DFT results

PET-OMat-S+D3(BJ) (machine-learned potential) run on N8Si3Zr3 (Imm2, No. 44) finished: E_f = -1.17 eV atom⁻¹
MACE-MPA-0+D3(BJ) (machine-learned potential) run on YAl3N4 (Cmmm), -1.5% biaxial strain in the (001) plane finished: strain energy per atom = 7.672 meV per atom, avg. in-plane stress (+ = tension) = -8.512 GPa
DFT (PBEsol) run on GeTi3O8 (C2) finished: theoretical lowest direct bandgap = 3.601 eV
DFT (PBE) run on Cr3Si-type PtV3, +1% uniaxial strain along [001] finished: mass per unit volume = 10.32 g/cc, mean NN distance = 2.474 Å, distance from vanadium to the closest atom in its first coordination shell = 2.391 Å, longest V–neighbour distance in the first coordination sphere = 2.967 Å, mean transverse strain ε_trans = -0.234 %
DFT (PBE) run on AlCr2CuSe6 (R3, No. 146) finished: net spin moment = 0.46 μB per atom
r²SCAN+rVV10 run on HfTe5 (Cmcm) finished: theoretical band gap = 0.00 eV [measured: band gap = 0.03 eV (single crystal, 185 K, ARPES)]
LAK run on HfLaNaNbO6 (F-43m, No. 216) (remark: doubtful: it includes the strain energy of another functional's geometry) finished: E_f = -3.26 eV atom⁻¹
DFT (PBEsol) run on niobium diselenide, free-standing 2D crystal finished: mean NN distance = 2.588 Å, geometric thickness (center to center of the outermost atoms) = 3.344 Å, lattice constant a = 3.421 Å, mean distance between the niobium site and the 6 closest atoms = 2.588 Å
MACE-MPA-0 (machine-learned potential) run on Al2AsSb (P-4m2, No. 115), +1% biaxial strain in the (001) plane finished: strain energy per atom = 1.217 meV per atom, avg. in-plane stress (+ = tension) = 0.731 GPa
PET-OMat-S (machine-learned potential) run on RhPt2Pd2Au3 (P2/m) finished: lowest zone-centre optic mode frequency (negative when imaginary) = 48.09 cm⁻¹
MACE-MPA-0 (machine-learned potential) run on KSrTiBiO6 (F-43m) finished: mean atomic volume = 13.7 Å^3/atom
DFT (PBEsol) run on AuSbSn8 (C222, No. 21), +1.5% biaxial strain in the (010) plane (remark: doubtful: the k-mesh, or the interpolation on it, may be too coarse) finished: distance from antimony to the closest atom in its first coordination shell = 3.077 Å, longest Sb–neighbour distance in the first coordination sphere = 3.211 Å
PET-OMat-S (machine-learned potential) run on HfZrSi4 (F222) (remark: without LO-TO splitting) finished: ω_max(Γ) = 353 cm⁻¹
r2SCAN meta-GGA run on GeO4Si (P63, No. 173), at 6 GPa finished: electron band mass = 0.52 m0
DFT-LDA run on Ge5N8Si (Pm, No. 6) finished: distance from nitrogen to the closest atom in its first coordination shell = 1.731 Å, longest N–neighbour distance in the first coordination sphere = 1.867 Å
DFT (PBE) run on Au2BaO4Sn (P-3m1, No. 164), on the lattice of Au2PbSnO4 finished: mean NN distance = 2.066 Å, mean distance between the barium site and the 6 closest atoms = 2.545 Å
AM05 run on GaN5Sc4 (R-3m, No. 166) finished: theoretical lowest direct bandgap = 1.253 eV
DFT-LDA run on 2H-molybdenum ditelluride, +2% biaxial strain in the (0001) plane finished: lowest zone-centre optic mode frequency (negative when imaginary) = 28.28 cm⁻¹
DFT-LDA run on Fe3Mn (P-6m2, No. 187) finished: theoretical band gap = 0.00 eV
DFT (PBE) run on HgSeTeZn (R3m, No. 160) finished: E_f = -0.38 eV atom⁻¹
DFT (PBEsol) run on tantalum arsenide (P63mc, No. 186) finished: mean atomic volume = 18.1 Å^3/atom
GLLB-SC run on chalcopyrite ZnSnP2 (I-42d), +3% uniaxial strain along [001] finished: theoretical lowest direct bandgap = 1.468 eV [measured: unstrained ZnSnP2 (chalcopyrite, I-42d): band gap = 1.64 eV (photoelectrochemical measurement)]
WC run on bismuth ferrite (R3c, No. 161) finished: near-Fermi-level density of states (DOS, window half-width ≈ 0.2 eV) = 0.607 states/eV per atom, spin polarisation of the electronic states near the Fermi level = -60.90 %, highest spin moment of any atom = 2.325 μ_B [measured: ordered moment = 3.9 μB (for Fe, give or take 0.2, including the spin that spreads onto neighbouring oxygen, at 5 K, by inelastic neutron scattering, on a single crystal)]
DFT (PBEsol) run on Cu3Ni3Sn2 (R3m, No. 160), at 20 GPa finished: mean atomic volume = 11.9 Å^3/atom
PBE+D3(BJ) run on ReS3TeTi (P3m1, No. 156) finished: mean atomic volume = 19.7 Å^3/atom
GFN1-xTB (tight binding) run on CN3Ti4 (Cmmm, No. 65) finished: mean atomic volume = 9.4 Å^3/atom
HSE06@PBE run on cesium tin(IV) iodide double perovskite, -1% uniaxial strain along [111] finished: theoretical lowest direct bandgap = 0.944 eV
MACE-MPA-0+D3(BJ) (machine-learned potential) run on ScBi3O6 (R3) finished: single-crystal elastic constant C44 = 32.75 GPa, VRH Poisson's ratio = 0.381, polycrystalline longitudinal elastic wave velocity vl = 3.953 km/s, transverse elastic wave velocity in the polycrystal = 1.734 km/s, θD from elastic constants = 235.0 K
vdW-DF-cx run on CdZnSe2 (P3m1) finished: B0 = 57 GPa
DFT-LDA run on HgMgSe2 (R3m, No. 160), -2% biaxial strain in the (10-10) plane (remark: doubtful: the gap is so narrow that the bands may be crossed or inverted) finished: theoretical band gap = 0.12 eV
r²SCAN+D3(BJ) run on AsGa2P (P3m1, No. 156), on the lattice of In2PAs finished: theoretical band gap = 0.00 eV [measured: unstrained AsGa2P (alloy, F-43m): band gap = 2.0 eV (300 K)]
LDA+U run on BaBiCrSe6Sr (F-43m, No. 216) finished: near-Fermi-level density of states (DOS, window half-width ≈ 0.2 eV) = 0.610 states/eV per atom, spin polarisation of the electronic states near the Fermi level = -4.42 %, highest spin moment of any atom = 3.121 μ_B